{"formula": "triclinic PdS2I6", "sg": "P-1", "xc": "HSE06", "calculated direct band gap [eV]": 1.633}
{"formula": "rhombohedral As2STe2", "sg": "R-3m", "xc": "optB88-vdW", "effective mass of electrons [m0]": 0.09}
{"formula": "monoclinic CdSnSSe", "sg": "P2/m", "xc": "HLE17", "median optical transition energy [eV]": 3.573}
{"formula": "trigonal SnHf4Se8Te2", "sg": "P3m1", "xc": "TM", "remark": "doubtful: it includes the strain energy of another functional's geometry", "heat of formation [eV atom⁻¹]": -1.08}
{"formula": "rhombohedral Ga4B3Sb7", "sg": "R3", "xc": "MVS", "hole conductivity effective mass (directional harmonic mean) [m0]": 0.175}
{"formula": "monoclinic Ni3Pt3Ge4", "sg": "Cm", "case": "10 GPa", "xc": "MS1", "average DOS within approximately ±0.2 eV of the Fermi level [states/eV per atom]": 0.401}
{"formula": "rhombohedral TiCo2NiO6", "sg": "R3", "xc": "PET-OMat-S (machine-learned potential)", "c44 [GPa]": 104.3, "Voigt-Reuss-Hill Poisson ratio ν_VRH": 0.290, "aggregate compressional wave velocity VP [km s⁻¹]": 7.391, "speed of sound (shear waves, polycrystal) [km s⁻¹]": 4.018, "θD from the mean sound velocity [K]": 631.2}
{"formula": "monoclinic NiCoGeSi", "sg": "Pm", "case": "(001) biaxial strain, ε∥ = +1%, ε⊥ = 0", "xc": "LAK", "calculated VBM–CBM gap [eV]": 0.00}
{"formula": "trigonal In3Cu4Ag", "sg": "P3m1", "xc": "PBEsol", "remark": "doubtful", "average DOS within approximately ±0.2 eV of the Fermi level [states/eV per atom]": 0.329}
{"formula": "tetragonal Al5Co2Ta", "sg": "I4/mmm", "case": "6 GPa", "xc": "r2SCAN", "volume per atom [Å³/atom]": 13.0}
{"formula": "Ga6PAs5", "sg": "R3", "xc": "r2SCAN", "calculated direct band gap [eV]": 1.138}
{"formula": "tetragonal Ni3Fe2V", "sg": "P4/mmm", "case": "ε_biax = +2.4% in the (001) plane", "xc": "r2SCAN", "average DOS within approximately ±0.2 eV of the Fermi level [states/eV per atom]": 0.700, "spin polarization near EF [%]": -25.65, "maximum local spin moment [Bohr magnetons]": 2.893}
{"formula": "orthorhombic Ir2TaYSb2", "sg": "Pmn21", "xc": "PET-MAD-S 1.6 (machine-learned potential)", "heat of formation [eV atom⁻¹]": -0.84}
{"formula": "tetragonal Nb5Se4", "sg": "I4/m", "case": "ε_biax = +3% in the (110) plane", "expt.": "unstrained Nb5Se4 (Ti5Te4 type, I4/m): a = 9.868, c = 3.447 Å (single crystal, single-crystal X-ray diffraction)", "xc": "r2SCAN", "unit-cell edge length c [angstrom]": 3.552, "theoretical density [g cm⁻³]": 7.321, "mean nearest-neighbour (NN) spacing [angstrom]": 2.659, "shortest Se nearest-neighbour distance [angstrom]": 2.632, "largest Se–ligand distance in the first coordination shell [angstrom]": 2.912, "(110) out-of-plane strain [%]": -2.134}
{"formula": "tetragonal Au2SrBaS2H2", "sg": "P4mm", "xc": "PBEsol", "calculated direct band gap [eV]": 0.520}
{"formula": "trigonal W2Pb2S3Se5", "sg": "P3m1", "xc": "LAK", "average DOS within approximately ±0.4 eV of the Fermi level [states/eV per atom]": 0.475}
{"formula": "monoclinic Bi2HfAgTe4", "sg": "P2/m", "case": "2 GPa", "xc": "PBEsol", "remark": "doubtful", "unit-cell edge length c [angstrom]": 7.335}
{"formula": "cubic MgO2", "expt.": "MgO2 (Pa-3): optical gap = 4.41 eV (nanostructure, UV-Vis absorption)", "xc": "HSE12s", "calculated VBM–CBM gap [eV]": 7.08}
{"formula": "La2TaN3O", "sg": "Immm", "xc": "RPA@r²SCAN", "heat of formation [eV atom⁻¹]": -1.86}
{"formula": "double perovskite YbNaCs2Cl6", "case": "ε_biax = +2.4% in the (001) plane", "xc": "PBEsol", "remark": "4f levels left out", "average of the two in-plane principal stresses (tension taken as positive) [GPa]": 0.983}
{"formula": "rhombohedral Zr5N4", "sg": "R-3m", "case": "15 GPa", "xc": "PBEsol", "average DOS within approximately ±0.2 eV of the Fermi level [states/eV per atom]": 0.453}
{"formula": "rhombohedral Mo2Cr4Nb", "sg": "R-3m", "xc": "MACE-MPA-0 (machine-learned potential)", "Hill shear modulus [GPa]": 85.33, "Young's modulus (Voigt–Reuss–Hill average) [GPa]": 231.0, "c11 [GPa]": 365.8, "c12 [GPa]": 199.3, "c13 [GPa]": 221.5, "c33 [GPa]": 347.7}
{"formula": "orthorhombic W3V", "sg": "Immm", "case": "ε_biax = -2.4% in the (010) plane", "xc": "PBEsol+DMFT", "calculated VBM–CBM gap [eV]": 0.00}
{"formula": "lithium niobite (NbLiO2)", "case": "+1.5% strain applied along the [1-100] axis", "xc": "B3PW91", "calculated direct band gap [eV]": 2.695}
{"formula": "monoclinic PtZrS4", "sg": "P2/m", "case": "under uniaxial strain of +1% in the [001] direction, other dimensions fixed", "xc": "LDA", "calculated direct band gap [eV]": 0.781}
{"formula": "tetragonal Co10Cu2MoW3", "sg": "P4/mmm", "xc": "r2SCAN", "unit-cell parameter a [angstrom]": 5.183, "unit-cell edge length c [angstrom]": 6.926, "theoretical density [g cm⁻³]": 12.17, "mean nearest-neighbour (NN) spacing [angstrom]": 2.516, "shortest Co nearest-neighbour distance [angstrom]": 2.512, "largest Co–ligand distance in the first coordination shell [angstrom]": 2.593}
{"formula": "Ba2Pd6GaAs", "sg": "R-3m", "case": "-1% uniaxial strain along [0001]", "xc": "r²SCAN+rVV10", "E_strain [meV per atom]": 0.503, "uniaxial stress σ (positive in tension) [GPa]": -0.692}
{"formula": "trigonal In3Ni2", "sg": "P-3m1", "case": "-0.75% strain applied along the [11-20] axis", "xc": "WC", "average DOS within approximately ±0.2 eV of the Fermi level [states/eV per atom]": 0.338}
{"formula": "rhombohedral Rh3PO7", "sg": "R3m", "case": "in the unit cell of Co3PO7", "xc": "optB88-vdW", "average DOS within approximately ±0.4 eV of the Fermi level [states/eV per atom]": 0.406}
{"formula": "LaBiO3", "sg": "C2/m", "xc": "N12", "volume per atom [Å³/atom]": 18.0}
{"formula": "tetragonal Au4Ni3", "sg": "I4/mmm", "case": "+2.4% strain applied along the [100] axis", "xc": "PBEsol", "average DOS within approximately ±0.2 eV of the Fermi level [states/eV per atom]": 0.949, "spin polarization near EF [%]": -37.17, "maximum local spin moment [Bohr magnetons]": 0.456, "E_strain [meV per atom]": 0.586, "uniaxial stress σ (positive in tension) [GPa]": 0.781}
{"formula": "orthorhombic Ni3Cr", "sg": "Pmmm", "xc": "MACE-MPA-0 (machine-learned potential)", "remark": "without LO-TO splitting", "top zone-centre optical mode [cm⁻¹]": 249}